DFT results

PdPb2 (I4/mcm), -0.5% biaxial strain in the (001) plane by optB86b-vdW → mean atomic volume 23.3 A^3/atom [measured: unstrained PdPb2 (I4/mcm): volume = 22.95 Å³/atom (diffraction)]
Ga₂AlN₃ (I-4m2) by DFT (LDA) → mean atomic volume 10.9 A^3/atom
SbFeO₃ (R3m), +1.5% strain applied along the [0001] axis by DFT-PBE → mean atomic volume 13.6 A^3/atom
Zr₁₀SiAsSb₆ (P-31m), +2% strain applied along the [0001] axis by DFT (r2SCAN) → mean atomic volume 21.4 A^3/atom
NaScW₂O₈ (I-4) by DFT-PBE → mean atomic volume 12.1 A^3/atom
Ta₃NbS₁₀ (Pmm2) by DFT (r2SCAN) → mean atomic volume 22.6 A^3/atom
InGaAlSb₃ (Imm2), +2% biaxial strain parallel to (100) by PET-OMat-S (machine-learned potential) → mean atomic volume 33.1 A^3/atom
GaInZr₂N₄ (Cmmm) by PET-OMat-S (machine-learned potential) → mean atomic volume 12.2 A^3/atom
In₆AlP₇ (I-4m2), +3% biaxial strain parallel to (001) by DFT (LDA) → mean atomic volume 24.6 A^3/atom
Sn3Si7 (I-4m2) by DFT (r2SCAN) → mean atomic volume 24.0 A^3/atom
GaAlO₃ (R3c) by DFT (LDA) → mean atomic volume 8.9 A^3/atom
lanthanum yttriate (P3m1) by DFT-PBEsol → mean atomic volume 14.6 A^3/atom